UWB4 in Cmmm, +2% biaxial strain in the (001) plane by DFT-PBEsol → lattice constant a 7.460 Å, lattice constant b 9.513 Å, lattice constant c 3.532 Å, density 12.32 g/cm³, mean distance to the nearest neighbour 2.000 Å, shortest distance from U to its first shell of neighbours 2.653 Å
Ce₂CuRuSi₂ in P-4m2, tetragonal by DFT-PBEsol → lattice constant a 4.056 Å, lattice constant c 6.736 Å, density 7.505 g/cm³, mean distance to the nearest neighbour 2.630 Å, shortest distance from Si to its first shell of neighbours 2.436 Å, longest distance from Si to its first shell of neighbours 2.436 Å
La2CuO4 in Cmce, -3% biaxial strain in the (001) plane by DFT-r2SCAN → lattice constant a 5.152 Å, lattice constant b 12.73 Å, lattice constant c 5.679 Å, density 7.229 g/cm³, mean distance to the nearest neighbour 2.134 Å, shortest distance from La to its first shell of neighbours 2.293 Å [observed: La2CuO4 (Cmce): a = 5.356 Å (X-ray powder diffraction, on the paper's own axes); unstrained La2CuO4 (Cmce): density = 7.03 g/cm³ (single crystal, annealed in N2)]
Hf2CN4 in P-3m1, +3% biaxial strain in the (0001) plane by DFT-HSE06 → lattice constant a 3.626 Å, lattice constant c 7.868 Å, density 7.876 g/cm³, mean distance to the nearest neighbour 1.731 Å, shortest distance from Hf to its first shell of neighbours 2.111 Å, longest distance from Hf to its first shell of neighbours 2.137 Å
RbCdCO₃F in P-6m2, hexagonal by DFT-r2SCAN → lattice constant a 5.095 Å, lattice constant c 4.571 Å, density 4.474 g/cm³, mean distance to the nearest neighbour 1.792 Å [observed: a = 5.21 Å (hexagonal KCaCO3F-type, 300 K, powder XRD)]
dimorphite (As4S3) in Pnma, +1% biaxial strain in the (001) plane by HSE06+D3 → lattice constant a 9.446 Å, lattice constant b 8.237 Å, lattice constant c 10.47 Å, density 3.228 g/cm³, mean distance to the nearest neighbour 2.213 Å, shortest distance from S to its first shell of neighbours 2.208 Å [observed: As4S3 (Pnma): a = 11.21, b = 9.9, c = 6.58 Å (diffraction, on the paper's own axes); unstrained As4S3 (dimorphite, Pnma): density = 3.58 g/cm³]
Au8Zn3 in C2/m by DFT-r2SCAN (remark: doubtful: two programs disagree under PBEsol) → lattice constant a 9.639 Å, lattice constant c 10.70 Å
Zn₇S₅SeTe in R3m, rhombohedral by DFT-r2SCAN → lattice constant a 3.911 Å, lattice constant c 67.31 Å, density 4.606 g/cm³, mean distance to the nearest neighbour 2.361 Å